Calculated properties

Calculations on cubic perovskite strontium tin oxide with PBEsol yield a volume of 13.4 Å³/atom. In experiments on SrSnO3 (Pnma), the volume is 13.13 Å³/atom (diffraction).
Calculations on SnCu2Ag [Pmn2_1, No. 31] with PBEsol yield a volume of 15.4 Å³/atom.
Calculations on Zr4Al3C6 [P63/mmc] with PBEsol yield a volume of 12.1 Å³/atom.
With PBE+D3(BJ), we obtain for PtSnS3Se [P3m1] a volume of 21.2 Å³/atom.
With PBE, we obtain for In5BN6 [Pmm2, No. 25] a volume of 14.2 Å³/atom.
Calculations on CuAg2Co [R3m, No. 160] (-1% uniaxial strain along [0001]) with PET-OMat-S (machine-learned potential) yield a volume of 14.7 Å³/atom.
Calculations on HfS2 (hafnium(IV) sulfide) [I4_1/amd, No. 141] with PBE yield a volume of 23.9 Å³/atom.
Calculations on NiZrSi2 [Pmn2_1, No. 31] with MACE-MPA-0 (machine-learned potential) yield a volume of 14.3 Å³/atom.
With PBEsol, we obtain for Zr3NbO8 [R-3m, No. 166] (at 5 GPa) a volume of 10.5 Å³/atom.
With r²SCAN, we obtain for CuSnPF [P4/mmm, No. 123] a volume of 17.2 Å³/atom.
With PET-MAD-S 1.6+D3(BJ) (machine-learned potential), we obtain for Bi8Te9 [R-3m] (+1.5% biaxial strain in the (0001) plane) a volume of 35.2 Å³/atom. Experiment gives unstrained Bi8Te9 (R-3m) a volume of 34.02 Å³/atom (diffraction).
With PET-MAD-S 1.6 (machine-learned potential), we obtain for IrSi (iridium monosilicide) [P2_13, No. 198] a volume of 13.3 Å³/atom. Experiment gives IrSi (Pnma) a volume of 13.99 Å³/atom (diffraction).
With PBEsol, we obtain for Ga2SbPAs2 [I-4m2] a volume of 24.8 Å³/atom.
With r²SCAN, we obtain for TaBiBa2O6 [P2_1/c, No. 14] (remark: doubtful) a volume of 15.7 Å³/atom.
With r²SCAN, we obtain for HgSn2Pb3S6 [P4mm, No. 99] (at 0.5 GPa) a volume of 24.8 Å³/atom.
Calculations on BiAgPCl [Pm, No. 6] (at 1.5 GPa) with PET-MAD-S 1.6 (machine-learned potential) yield a volume of 22.9 Å³/atom.
Calculations on LiBGeO4 [I-4, No. 82] (-1.2% biaxial strain in the (001) plane) with SevenNet-0 (machine-learned potential) yield a volume of 10.2 Å³/atom. Experimentally, unstrained LiBGeO4 (I-4) has a volume of 9.99 Å³/atom (diffraction).
Calculations on In3NPAs [P3m1, No. 156] with LDA yield a volume of 22.5 Å³/atom.
Calculations on IrPd5GeSi2 [Amm2, No. 38] (-1.5% biaxial strain in the (010) plane) with r²SCAN yield a volume of 14.5 Å³/atom.
Calculations on Al2In5N5Sb2 [R3m, No. 160] with PBEsol yield a volume of 18.1 Å³/atom.
Calculations on Fe5Co2Pd3 [P4/mmm] with PBE yield a volume of 13.0 Å³/atom.
Calculations on PtNiCo4Ru2 [P2/m, No. 10] (-3% biaxial strain in the (010) plane) with PBE yield a volume of 12.0 Å³/atom.
With MACE-MPA-0 (machine-learned potential), we obtain for Cs4PF [Pmn21] (+3% biaxial strain in the (001) plane) (remark: doubtful: it relaxed to a cell whose proportions differ from the given one's by over 8%) a volume of 51.9 Å³/atom.
With GFN1-xTB (tight binding), we obtain for GeSiC2 [P-4m2, No. 115] a volume of 11.8 Å³/atom.
With PET-OMat-S (machine-learned potential), we obtain for Ag3CuIn4 [Pmm2] a volume of 20.8 Å³/atom.
Calculations on Mo3W2Nb [C2/m, No. 12] with PET-MAD-S 1.6 (machine-learned potential) yield a volume of 16.2 Å³/atom.
Calculations on As2TaNbO8 [Pm, No. 6] with SevenNet-0 (machine-learned potential) yield a volume of 14.0 Å³/atom.
With LDA, we obtain for Au3MnB2C2 [P-6m2, No. 187] a volume of 11.5 Å³/atom.
With PBE, we obtain for GaAu3In3Sb [R3m, No. 160] a volume of 23.9 Å³/atom.
Calculations on LaH2F [P6/mmm, No. 191] (-1% uniaxial strain along [11-20]) with PW91 yield a volume of 17.5 Å³/atom.
Calculations on δ-titanium(II) hydride (-0.75% biaxial strain in the (110) plane) with PBEsol yield a volume of 7.0 Å³/atom. In the lab, unstrained TiH2 (Fm-3m) shows a volume of 7.25 Å³/atom (diffraction).
With PBEsol, we obtain for InGaAl2O6 [R3] a volume of 9.8 Å³/atom.